First-principles data

compound, space group, system, method, remark, result, experiment
MgZrN2, I4_1/amd, -, HSE06 hybrid DFT, -, "smallest vertical energy difference, up to 5 eV, between the electron band and the next band near the conduction band edge in HSE06 2.04 eV", -
BaAs2P, C2/m, carriers: holes, HSE06 hybrid DFT, -, HSE06 hole effective mass along the lightest direction 0.15 mₑ; HSE06 hole effective mass along the heaviest direction 5.23 mₑ; assured DOS mass m_d* for holes from HSE06 0.54 mₑ; N_v*K* for holes (HSE06) 2.6; assured HSE06 complexity factor for holes 2.6; minimum vertical separation between the two highest valence bands near the VBM (HSE06) 1.46 eV, -
Na3YSi2O7, P6_3, -, HSE06 hybrid DFT, -, calculated minimum direct energy gap 5.79 eV; calculated SOC-corrected band gap 5.76 eV, -
Y2OsC2, Pnma, -, r2SCAN+rVV10, -, mass density 8.11 g/cm3; energy relative to the most stable decomposition products -25 meV per atom; atomisation energy per atom 7.04 eV/atom; electronic DOS g(E_F) 0.47 per eV per atom, -
FeCo5, P-3m1, "neutral Co vacancy defect (Vac_Co), Co-rich chemical potentials", r2SCAN meta-GGA, -, E_f 1.7 eV, -
lead-tin yellow type I (Pb2SnO4), P4_2/mbc, -, r2SCAN meta-GGA, -, mass density 8.04 g/cm3; energy relative to the most stable decomposition products -25 meV per atom; atomisation energy per atom 4.40 eV/atom, -
(11-20) Ta2CuGa3 surface, P6_3/mmc, -, the study of adsorption in BEEF-vdW (on RPBE's structures), -, BEEF-vdW ensemble spread of the H* binding energy 0.07 eV, -
(111) Cu2ZrSn surface, Fm-3m, -, r2SCAN meta-GGA, -, work function 4.8 eV, -
KCrF6, R-3, -, r2SCAN+U, the magnetic order is undecided, magnetic moment 0.1 μB per atom, -
(001) LiPd6As surface, I4/mmm, -, "RPA, on RPBE's structures", -, RPA adsorption energy of H -0.45 eV; RPA adsorption energy of CO -1.08 eV; ΔE_H* − ΔE_CO* at the RPA level 0.62 eV, -
CaNi2Si, P6_3/mmc, -, r2SCAN meta-GGA, -, V/N 17 A^3/atom, volume = 17.16 Å³/atom (diffraction)
CuSn2Sb3, Cc, (11-1) surface, r2SCAN meta-GGA, -, non-dissociative H2O adsorption energy with the r2SCAN functional -0.58 eV, -